First-principles data

crystal  space group  method  volume per atom [Å^3/atom]  experimental value
Ta8CoTe  Cmcm, No. 63  r²SCAN+rVV10  18.3  -
Y2S3  Pnma  hybrid DFT (HSE06)  21.4  Y2S3 (P21/m): volume 23.57 Å³/atom (293 K, diffraction)
SbAsO3  P21/c, No. 14  DFT (r2SCAN)  18.1  volume 16.33 Å³/atom (diffraction)
CdZrF6  Fm-3m, No. 225  DFT (r2SCAN)  18.9  -
FePdCu  Imm2  DFT-PBE  13.2  -
La3FeO5  Cm, No. 8  r²SCAN+U  17.6  -
Rb2VCl6  I4/mmm, No. 139  r²SCAN+U+rVV10  26.1  -
K3U4O12  R-3m  r²SCAN+U  16.4  -
La2Al3GeH2  P1, No. 1  DFT (r2SCAN)  18.4  -
Cs2GdInSe4  I-42m, No. 121  r²SCAN+rVV10  33.5  -
CuScS2  P3m1, No. 156  vdW-DF3-opt2  17.9  volume 18.40 Å³/atom (diffraction)
Rb3LaBr6  R-3c, No. 167  DFT-PBE  44.6  -
LiZn3  Pm-3m, No. 221  DFT (r2SCAN)  14.0  -
DyRuSi  Pnma  DFT-PBE  18.0  -
MnUO4(CO3)  P2  r²SCAN+rVV10  13.4  -
PrThSbTe  F-43m, No. 216  r²SCAN+rVV10  29.0  -
LiZrSe2  P-3m1, No. 164  DFT (r2SCAN)  20.2  -
CsOH·2H2O  I4mm, No. 107  DFT (r2SCAN)  11.1  CsH5O3 (Pca21): volume 11.31 Å³/atom (diffraction)
Cs2CoMn2Te4  P4222  r²SCAN+rVV10  33.5  -
Ag2B4O7  P-6, No. 174  r²SCAN+rVV10  9.8  -
CsSnCl3  R3m  HSEsol  34.7  CsSnCl3 (Pm-3m): volume 33.35 Å³/atom (diffraction)
KLiMg2As2  P4/nmm  r²SCAN+rVV10  23.0  -
Ca2SnTe2I2  R-3m  DFT-PBE  39.1  -
CsSb3O4Cl2  P1, No. 1  r²SCANh  27.9  -